Calculated properties

HSE06 hybrid DFT run on BSO4F (P3) finished: computed band gap = 9.1 eV
HSE06 hybrid DFT run on Ga3AlN4 (Cm) finished: computed band gap = 3.8 eV [measured: Al0.25Ga0.75N (alloy): optical gap 4.2 eV (film, nanostructure, 10 K, approximate absorption edge, waveguide layer in GaN quantum dot heterostructure, photoluminescence excitation)]
HSE06 hybrid DFT run on K3ReN3 (P63/m) finished: computed band gap = 1.2 eV
HSE06 hybrid DFT run on ZnSeO4 (I-4) finished: computed band gap = 5.3 eV
HSE06 hybrid DFT run on Ca3Hg3Sb4 (P21/m) finished: computed band gap = 0.0 eV
HSE06 hybrid DFT run on Cu2ZnTiTe4 (P31) finished: computed band gap = 1.9 eV
GW (G0W0@r2SCAN) run on SnTe3O8 (Ia-3), start: r²SCAN finished: computed band gap = 5.5 eV
HSE06 hybrid DFT run on Cs4CdGa12Bi6P4 (I-43m) finished: computed band gap = 0.6 eV
HSE06 hybrid DFT run on K3Bi3Ti4V2O18 (Pm) finished: computed band gap = 3.1 eV
HSE06 hybrid DFT run on Ba3Sc2IrO9 (Immm) finished: computed band gap = 1.7 eV
HSE06+D3 run on Y2Te3 (Immm) finished: computed band gap = 0.9 eV
r2SCAN0 run on GeSi8As7 (P2/m) finished: computed band gap = 1.6 eV
r2SCAN+rVV10 run on LiMg2AlO4 (Cmmm) finished: computed band gap = 6.4 eV
DD-RSH-CAM with spin-orbit coupling run on MgCd4Ge2Te4Se3 (P3m1) finished: computed band gap = 1.3 eV
HSE06 hybrid DFT run on BaLa2O2F4 (I4/mmm) finished: computed band gap = 5.9 eV
G0W0 with spin-orbit coupling run on Ba4In8AsP7 (P3m1) finished: computed band gap = 0.7 eV
HSE06+D3 run on COS (R3m) finished: computed band gap = 6.1 eV
DFT (PBEsol) run on CaRh2Si2 (I4/mmm) finished: computed band gap = 0.0 eV
HSE06 hybrid DFT run on AgGa2AsS2 (P-4m2) finished: computed band gap = 1.3 eV
HSE06 hybrid DFT run on SmY2Ta3O12 (P2/c) (remark: 4f levels left out) finished: computed band gap = 5.7 eV
DD-RSH-CAM run on Be7SiN6 (P-4m2) finished: computed band gap = 5.5 eV
r2SCAN meta-GGA run on Ag2Ru3Te6S (Pm) finished: computed band gap = 0.0 eV
HSE06 hybrid DFT run on Y2GaRuO6 (P21/c) finished: computed band gap = 2.0 eV
an optimally tuned hybrid run on Li16BeCl18 (C222) finished: computed band gap = 9.7 eV
HSE06 hybrid DFT run on CsGaCl3 (Fm-3m) finished: computed band gap = 2.3 eV
HSE06 hybrid DFT run on CaFe3Ti4O12 (R3) finished: computed band gap = 2.2 eV
r2SCANh run on Ag3AsS4 (Pmn21) finished: computed band gap = 1.6 eV
revTPSS run on Zr6ReOs2 (Cmcm) finished: computed band gap = 0.0 eV
HSE06 hybrid DFT run on GaAlTiO5 (Amm2) finished: computed band gap = 4.8 eV
HSE06 hybrid DFT run on cubic perovskite SrGeO3 finished: computed band gap = 2.0 eV [measured: band gap 2.7 eV (cubic perovskite)]
HSE06 hybrid DFT run on Ba3AlO4F (Pnma) finished: computed band gap = 4.9 eV
r2SCAN meta-GGA run on WMoN4 (P-6m2) finished: computed band gap = 1.2 eV